Calculated properties

α-Ga2O3, +0.5% equibiaxial strain in (0001)
functional: PBE
lattice constant a: 5.091 Å
unit-cell parameter c: 13.60 Å
crystal density: 6.120 g/cm3
mean nearest-neighbour (NN) spacing: 1.960 Å
minimum first-shell distance around O: 1.960 Å
distance from O to its farthest first-shell neighbor: 2.113 Å
expt.: unstrained Ga2O3 (R-3c): a = 4.981, c = 13.433 Å (295 K, powder X-ray diffraction); unstrained Ga2O3 (alpha, R-3c): density 6.44 g/cm³